Calculated properties

Within PBE+U, CrFO<sub>4</sub>S (C2/c) is found to have a unit-cell parameter a of 7.322 Å, a length of lattice vector b of 7.286 Å, a lattice constant c of 7.366 Å and a cell angle beta (conventional cell) of 119.4 degrees.

TiMoS4 (P-6m2) (-0.75% uniaxial strain along [1-100]) was studied in PBE+D3(BJ), where its unit-cell parameter a equals 3.203 Å, its lattice constant c equals 11.86 Å, its crystal density equals 4.265 g/cc, its average nearest-neighbor distance equals 2.405 Å, its min. Ti–1NN distance equals 2.403 Å and its longest Ti bond length in the first coordination shell equals 2.404 Å.

Within GGA-PBEsol, AuCu4Al5 (Cm) is found to have a unit-cell parameter a of 12.15 Å, a length of lattice vector b of 4.111 Å, a lattice constant c of 7.023 Å, a crystal density of 6.780 g/cc, an average nearest-neighbor distance of 2.462 Å and a cell angle beta (conventional cell) of 125.1 degrees.

B<sub>2</sub>CrIr<sub>2</sub>V (P-62m) was studied in GGA-PBE, where its unit-cell parameter a equals 8.894 Å and its lattice constant c equals 2.854 Å.

Within GGA-PBE, CaMgCuS3 (P-6) is found to have a unit-cell parameter a of 6.325 Å, a lattice constant c of 3.640 Å, a crystal density of 2.951 g/cc, an average nearest-neighbor distance of 2.397 Å, a min. Cu–1NN distance of 2.222 Å and a longest Cu bond length in the first coordination shell of 2.222 Å.

AgCrGe<sub>2</sub>O<sub>6</sub> (C2/c) was studied in PBE+U, where its unit-cell parameter a equals 10.21 Å, its length of lattice vector b equals 9.103 Å, its lattice constant c equals 5.602 Å and its cell angle beta (conventional cell) equals 108.0 degrees.

LaYAl2O6 (P-3m1) was studied in GGA-PBEsol, where its unit-cell parameter a equals 3.570 Å, its lattice constant c equals 11.32 Å, its crystal density equals 5.021 g/cc and its average nearest-neighbor distance equals 1.944 Å.

Within r²SCAN, C<sub>2</sub>Co<sub>3</sub>Cu<sub>3</sub>Mg<sub>2</sub> (P-4m2) (at 2.5 GPa) is found to have a unit-cell parameter a of 3.812 Å, a lattice constant c of 7.570 Å, a crystal density of 6.644 g/cc, an average nearest-neighbor distance of 2.045 Å, a min. Mg–1NN distance of 2.610 Å and a longest Mg bond length in the first coordination shell of 2.764 Å.

Ag<sub>3</sub>AsS<sub>3</sub> (C2/c) (-1% uniaxial strain along [001]) was studied in r²SCAN, where its unit-cell parameter a equals 12.01 Å, its length of lattice vector b equals 6.392 Å, its lattice constant c equals 16.78 Å, its crystal density equals 5.418 g/cc, its average nearest-neighbor distance equals 2.360 Å and its min. Ag–1NN distance equals 2.462 Å. In experiments on Ag3AsS3 (C2/c), a = 12.02, b = 6.262, c = 17.08 Å (structure refinement, on the paper's own axes). In experiments on unstrained Ag3AsS3 (xanthoconite, C2/c), the density is 5.5 g/cm³.

Within r²SCAN, ordered Mg<sub>0.5</sub>Zn<sub>0.5</sub>Se (Cm) (+0.8% biaxial strain in the (100) plane) is found to have a unit-cell parameter a of 7.065 Å, a length of lattice vector b of 12.42 Å, a lattice constant c of 6.748 Å, a crystal density of 4.168 g/cc, an average nearest-neighbor distance of 2.490 Å and a min. Zn–1NN distance of 2.455 Å.

FeGaNb (Pnma) was studied in GGA-PBE, where its unit-cell parameter a equals 6.625 Å, its length of lattice vector b equals 3.491 Å and its lattice constant c equals 7.725 Å.

ordered AlP<sub>0.2</sub>As<sub>0.8</sub> (I-4) (-3% biaxial strain in the (001) plane) was studied in GGA-PBEsol, where its unit-cell parameter a equals 8.646 Å, its lattice constant c equals 5.804 Å, its crystal density equals 3.563 g/cc, its average nearest-neighbor distance equals 2.394 Å, its min. As–1NN distance equals 2.431 Å and its longest As bond length in the first coordination shell equals 2.436 Å.

O<sub>4</sub>PtRh (Pmmm) (-1.2% biaxial strain in the (001) plane) was studied in GGA-PBE, where its unit-cell parameter a equals 3.129 Å, its length of lattice vector b equals 6.367 Å, its lattice constant c equals 6.502 Å, its crystal density equals 9.280 g/cc, its average nearest-neighbor distance equals 1.976 Å and its min. Rh–1NN distance equals 1.957 Å.

Within GGA-PBEsol, CoNi<sub>2</sub>Si<sub>6</sub> (Immm) is found to have a unit-cell parameter a of 3.784 Å, a length of lattice vector b of 5.332 Å, a lattice constant c of 11.35 Å, a crystal density of 5.002 g/cc and an average nearest-neighbor distance of 2.302 Å.

SiO2 (P6422) was studied in GGA-PBE, where its unit-cell parameter a equals 5.107 Å, its lattice constant c equals 5.588 Å, its crystal density equals 2.371 g/cc, its average nearest-neighbor distance equals 1.623 Å, its min. O–1NN distance equals 1.623 Å and its longest O bond length in the first coordination shell equals 1.623 Å. As measured, it has a = 5, c = 5.46 Å (high-temperature quartz, high-temperature phase, above 573 C) and a density of 2.533 g/cm³ (β-quartz).

Within PBE+D3(BJ), LaYGeI2 (R3m) (+3% biaxial strain in the (0001) plane) is found to have a unit-cell parameter a of 4.438 Å, a lattice constant c of 31.04 Å, a crystal density of 5.216 g/cc, an average nearest-neighbor distance of 3.091 Å, a min. La–1NN distance of 3.044 Å and a longest La bond length in the first coordination shell of 3.288 Å.

O<sub>6</sub>PbSrTi<sub>2</sub> (P4mm) (-3% uniaxial strain along [110]) was studied in GGA-PBE, where its unit-cell parameter a equals 3.828 Å, its lattice constant c equals 9.084 Å, its crystal density equals 6.068 g/cc, its average nearest-neighbor distance equals 2.003 Å, its min. Ti–1NN distance equals 1.766 Å and its longest Ti bond length in the first coordination shell equals 1.968 Å.

Within r²SCAN, SiGe2N4 (P21/m) is found to have a unit-cell parameter a of 7.877 Å, a length of lattice vector b of 3.020 Å, a lattice constant c of 7.900 Å, a crystal density of 4.661 g/cc, an average nearest-neighbor distance of 1.774 Å and a cell angle beta (conventional cell) of 119.6 degrees.

IrMgO<sub>6</sub>Sr<sub>2</sub> (Fm-3m) was studied in GGA-PBE (remark: not the ground state), where its unit-cell parameter a equals 7.952 Å, its crystal density equals 6.444 g/cc and its average nearest-neighbor distance equals 2.121 Å.

Within PBE+U, As<sub>6</sub>EuGd<sub>2</sub>Pd<sub>9</sub> (C2/m) is found to have a unit-cell parameter a of 16.90 Å, a length of lattice vector b of 4.088 Å, a lattice constant c of 10.20 Å and a cell angle beta (conventional cell) of 108.4 degrees.

ordered LiTa<sub>0.5</sub>Nb<sub>0.5</sub>O<sub>3</sub> (R-3) (-1.5% uniaxial strain along [11-20]) was studied in GGA-PBE, where its unit-cell parameter a equals 5.198 Å, its lattice constant c equals 13.92 Å, its crystal density equals 5.920 g/cc, its average nearest-neighbor distance equals 1.986 Å, its min. Nb–1NN distance equals 1.986 Å and its longest Nb bond length in the first coordination shell equals 1.998 Å.

ordered In<sub>0.5</sub>Ga<sub>0.25</sub>Al<sub>0.25</sub>P<sub>0.5</sub>As<sub>0.5</sub> (Pm) (Pm order with 62% unlike pairs) was studied in GGA-PBE, where its unit-cell parameter a equals 6.776 Å, its length of lattice vector b equals 4.109 Å, its lattice constant c equals 7.154 Å, its crystal density equals 4.487 g/cc and its average nearest-neighbor distance equals 2.466 Å.

S<sub>4</sub>SnV (P3m1) (-2.25% biaxial strain in the (0001) plane) was studied in PBE+D3(BJ), where its unit-cell parameter a equals 3.392 Å, its lattice constant c equals 11.57 Å, its crystal density equals 4.290 g/cc, its average nearest-neighbor distance equals 2.450 Å, its min. S–1NN distance equals 2.386 Å and its longest S bond length in the first coordination shell equals 2.513 Å.

Within r²SCAN, TaTi (P-3m1) is found to have a unit-cell parameter a of 2.905 Å, a lattice constant c of 9.774 Å, a crystal density of 10.64 g/cc and an average nearest-neighbor distance of 2.880 Å.